Compound & Space group & Method & Result & expt. \\
\hline
iron chromium sulfide & C2/m & DFT (r2SCAN) & magnetic moment on the iron atom -3.35 Bohr magnetons; magnetic moment on the chromium atom 2.66 Bohr magnetons & FeCr2S4 (Fd-3m): ordered moment = 4.2 μB (for Fe, at 4.2 K, by neutron diffraction, on a powder), ordered moment = 2.9 μB (for Cr, at 4.2 K, by neutron diffraction, on a powder) \\
VAgLi$_{2}$Cl$_{6}$ & R3 & r2SCAN+U & magnetic moment on the vanadium atom 1.77 Bohr magnetons & - \\
Rb4AuO4 & I4/m & DFT (r2SCAN) & magnetic moment on the gold atom 0.24 Bohr magnetons; magnetic moment on the oxygen atom 0.16 Bohr magnetons & - \\
Mg$_{6}$ScY$_{3}$ & P2$_{1}$/m & DFT (r2SCAN) & magnetic moment on the scandium atom -0.05 Bohr magnetons & - \\
Pt$_{5}$Pd$_{2}$Ni & I4/mmm & DFT (r2SCAN) & magnetic moment on the nickel atom 1.21 Bohr magnetons; magnetic moment on the palladium atom 0.14 Bohr magnetons & - \\
Co$_{2}$Nb$_{3}$Si & Fd$\bar{3}$m & DFT (r2SCAN) & magnetic moment on the niobium atom 0.05 Bohr magnetons; magnetic moment on the cobalt atom 1.22 Bohr magnetons & - \\
Ga$_{4}$Co$_{8}$Fe$_{3}$Hf & R$\bar{3}$m & DFT (r2SCAN) & magnetic moment on the hafnium atom -0.17 Bohr magnetons & - \\
Pu$_{2}$Ac$_{2}$O$_{7}$ & Fd$\bar{3}$m & r2SCAN+U & magnetic moment on the plutonium atom 3.59 Bohr magnetons & - \\
Pa$_{3}$TeBr$_{7}$ & P3m1 & r2SCAN+rVV10 & magnetic moment on the protactinium atom 1.34 Bohr magnetons; magnetic moment on the tellurium atom -0.04 Bohr magnetons & - \\
Ag$_{2}$EuBa & Pmn2$_{1}$ & DFT (r2SCAN) & magnetic moment on the barium atom 0.03 Bohr magnetons; magnetic moment on the europium atom 6.91 Bohr magnetons & - \\
CrNi$_{3}$Se$_{2}$S$_{2}$ & Cmm2 & DFT (r2SCAN) & magnetic moment on the chromium atom -0.49 Bohr magnetons; magnetic moment on the selenium atom 0.09 Bohr magnetons; magnetic moment on the sulfur atom 0.08 Bohr magnetons & - \\
Pu$_{2}$Cs$_{3}$Br$_{7}$ & Cmmm & r2SCAN+rVV10 & magnetic moment on the plutonium atom 5.41 Bohr magnetons & - \\
TiWFe4 & F-43m & DFT (r2SCAN) & magnetic moment on the titanium atom -0.33 Bohr magnetons; magnetic moment on the tungsten atom -0.03 Bohr magnetons; magnetic moment on the iron atom 2.46 Bohr magnetons & - \\
V$_{2}$EuPoO$_{8}$ & I$\bar{4}$m2 & DFT (r2SCAN) & magnetic moment on the europium atom 6.38 Bohr magnetons & - \\
Mo$_{4}$SrO$_{12}$ & Im$\bar{3}$m & r2SCAN+U & magnetic moment on the molybdenum atom 0.10 Bohr magnetons & - \\
Gd3OsAl3Ge2 & P-62m & DFT (r2SCAN) & magnetic moment on the gadolinium atom 7.07 Bohr magnetons; magnetic moment on the osmium atom -0.11 Bohr magnetons; magnetic moment on the germanium atom -0.07 Bohr magnetons & - \\
V$_{4}$MnMgO$_{12}$ & C2 & r2SCAN+U & magnetic moment on the manganese atom 4.13 Bohr magnetons & - \\
FeMo$_{4}$Nb$_{5}$ & P4/mmm & DFT (r2SCAN) & magnetic moment on the iron atom 2.18 Bohr magnetons & - \\
pyrochlore Mn$_{2}$Tl$_{2}$O$_{7}$ & - & r2SCAN+U & magnetic moment on the manganese atom 2.70 Bohr magnetons & ordered moment = 2.5 μB (polycrystal, for Mn, 50 K, neutron powder diffraction) \\
Cu$_{2}$SbBr$_{6}$ & C2/m & r2SCAN+U+rVV10 & magnetic moment on the copper atom 0.22 Bohr magnetons & - \\
NpSrKBr$_{6}$ & P$\bar{3}$1c & r2SCAN+U & magnetic moment on the neptunium atom 3.78 Bohr magnetons & - \\
MnHgCl$_{4}$ & R$\bar{3}$m & r2SCAN+U+rVV10 & magnetic moment on the manganese atom 4.53 Bohr magnetons & - \\
VCr$_{2}$CeO$_{6}$ & R3 & r2SCAN+U & magnetic moment on the cerium atom 0.91 Bohr magnetons; magnetic moment on the vanadium atom 1.59 Bohr magnetons & - \\
HfCd$_{2}$BiO$_{6}$ & R3 & DFT (r2SCAN) & magnetic moment on the bismuth atom 0.10 Bohr magnetons & - \\